Within DFT (PBEsol), CaY$_3$ScSi$_3$ (calcium yttrium scandium silicide) [P$\bar{3}$1m, No. 162] is found to have a net moment of 0.0 μB per atom.
CaThBe$_2$Si$_2$ (calcium thorium beryllium silicide) [P$\bar{3}$m1, No. 164] was studied in DFT (r2SCAN), where its resistivity at 300 K equals 24 μΩ cm.
B4Ir4NbZn [P1] was studied in DFT (r2SCAN), where its net moment equals 0.0 μB per atom.
Within r2SCAN+rVV10, Ca3Mg2P8 [C2/m] is found to have a density of 2.62 g/cm³, an energy above competing phases of 48 meV/atom and a cohesive energy of 3.84 eV/atom.
Within r2SCAN+rVV10, SnClF [P4/nmm] is found to have a density of 4.97 g/cm³, an energy above competing phases of 36 meV/atom and a cohesive energy of 3.71 eV/atom.
K$_2$Se$_3$ (potassium selenide) [Cmc2$_1$, No. 36] was studied in G0W0@r2SCAN (with r2SCAN's spin-orbit coupling added), where its calculated least direct gap by G0W0 with spin-orbit coupling equals 2.15 eV and its calculated excess of the least direct gap over the band gap by G0W0 with spin-orbit coupling equals 0.08 eV.
Within DFT (r2SCAN), CaNi$_4$B$_4$ (calcium nickel boride) [P4$_2$/nmc, No. 137] is found to have a bulk modulus of 202 GPa.
Within r2SCAN+rVV10, KMgPO4 [Pna21] is found to have a volume of 14 Å³ per atom.
Within DFT (r2SCAN), Li$_6$CaBr$_8$ (lithium calcium bromide) [Fm$\bar{3}$m, No. 225] is found to have a volume of 23 Å³ per atom.
Within DFT (r2SCAN), Th$_2$Al$_2$C$_3$ (thorium aluminum carbide) [C2/m, No. 12] is found to have a volume of 16 Å³ per atom.
the La-Y-Al compound La$_2$YAl [Cmcm, No. 63] was studied in PBEsol, harmonic, where its lowest optical phonon at Γ (negative if imaginary) by PBEsol equals 38 cm⁻¹, its highest phonon at Γ without the LO shift by PBEsol equals 234 cm⁻¹, its lowest phonon among the waves that double the cell (negative if imaginary) by PBEsol equals 11 cm⁻¹, its most imaginary phonon (negative, or 0 if there is none) by PBEsol equals 0 cm⁻¹, its top of the phonon spectrum by PBEsol equals 234 cm⁻¹ and its mean phonon frequency by PBEsol equals 111 cm⁻¹.
PbHfO$_3$ (lead hafnium oxide) [Ima2, No. 46] was studied in DFT (r2SCAN), where its density equals 10.16 g/cm³, its energy above competing phases equals 20 meV/atom and its cohesive energy equals 6.30 eV/atom.
Within DFT (r2SCAN), VB$_2$PO$_8$ [P$\bar{4}$, No. 81] is found to have a density of 2.72 g/cm³, an energy above competing phases of 24 meV/atom and a cohesive energy of 6.06 eV/atom.
Within Boltzmann equation in PET-OMat, on a structure that the potential relaxed and DFT didn't, CaTh(PO$_4$)$_2$ [Pc, No. 7] (temperature: 300) is found to have a share of the lattice thermal conductivity that is tunnelling between modes at 300 K by the Boltzmann equation in a learned potential of 22 %, a share of the heat-carrying phonons' scattering that is by four-phonon collisions at 300 K by the Boltzmann equation in a learned potential of 7 %, a free path beyond which half of the heat is carried at 300 K by the Boltzmann equation in a learned potential of 10.9 nm, a lattice thermal conductivity along a at 300 K by the Boltzmann equation in a learned potential of 1.55 W/(m K), a lattice thermal conductivity along b at 300 K by the Boltzmann equation in a learned potential of 1.74 W/(m K) and a lattice thermal conductivity along c at 300 K by the Boltzmann equation in a learned potential of 2.18 W/(m K).
Within DFT (r2SCAN), Si$_2$B$_3$ON$_5$ [Cm, No. 8] is found to have a volume of 12 Å³ per atom.
Within DFT (r2SCAN), Pa2V3Os [R-3m] is found to have a density of 12.84 g/cm³, an energy above competing phases of 140 meV/atom, a cohesive energy of 5.95 eV/atom and a states at Fermi level of 1.65 per eV per atom.
Within DFT (r2SCAN), LaInTe$_2$ (lanthanum indium telluride) [R$\bar{3}$m, No. 166] is found to have a calculated least direct gap of 1.50 eV.
Mg$_2$ScTaN$_4$ (magnesium scandium tantalum nitride) [I$\bar{4}$m2, No. 119] was studied in DFT (r2SCAN), where its density equals 6.48 g/cm³ and its cohesive energy equals 5.83 eV/atom.
Within DFT (r2SCAN), ordered Ga$_{0.375}$Al$_{0.625}$ [Cmmm, No. 65] is found to have a volume of 16 Å³ per atom.
CuBr [P4/nmm] was studied in r2SCAN, of the electrons alone, at long wavelengths, where its refractive index equals 2.086 and its birefringence equals 0.185. As measured, CuBr (zincblende, F-43m) has a refractive index of 2.16 (single crystal, at 535 nm, 298 K).
TeO$_2$ [Pnma, No. 62] was studied in hybrid DFT (HSE06), where its calculated band gap equals 4.3 eV. When TeO2 (P41212) is measured, the band gap is 3.58 eV (powder, 295 K, diffuse reflectance).
double perovskite Cs$_2$AgInF$_6$ [Fm$\bar{3}$m, No. 225] was studied in DFT (r2SCAN), where its net moment equals 0.0 μB per atom.
NaNdTi$_2$O$_6$ (sodium neodymium titanium oxide) [Pmn2$_1$, No. 31] was studied in hybrid DFT (HSE06) (remark: 4f levels left out), where its calculated band gap equals 3.9 eV.
ZrSiSe [P4/nmm] was studied in rev-vdW-DF2, where its energy of formation equals -1.1 eV per atom.
BaSn3 [P63/mmc] was studied in DFT (r2SCAN), where its resistivity at 300 K equals 41 μΩ cm. Experiment gives BaSn3 (P63/mmc) a resistivity of 200 μΩ cm (single crystal, 300 K, four-probe).
Within hybrid DFT (HSE06), dmitryivanovite (CaAl$_2$O$_4$) is found to have a static permittivity of 10.
CeCu2P2 [P-3m1] was studied in DFT (r2SCAN), where its net moment equals 0.0 μB per atom.
Within r2SCAN+rVV10, ScHCl [R$\bar{3}$m, No. 166] is found to have a volume of 15 Å³ per atom.
RbCaI$_3$ (rubidium calcium iodide) [Pnma, No. 62] was studied in r2SCAN+rVV10, where its energy of formation equals -1.8 eV per atom.
Sr$_4$Re$_7$O$_{28}$Cl [P2, No. 3] was studied in hybrid DFT (HSE06), where its calculated least direct gap equals 4.04 eV.
Within hybrid DFT (HSE06), BiSbS$_2$I$_2$ [Pmc2$_1$, No. 26] is found to have a calculated band gap of 2.3 eV.
the K-Sr-Ga compound K$_3$SrGa [P$\bar{3}$m1, No. 164] was studied in DFT (r2SCAN), where its volume equals 56 Å³ per atom.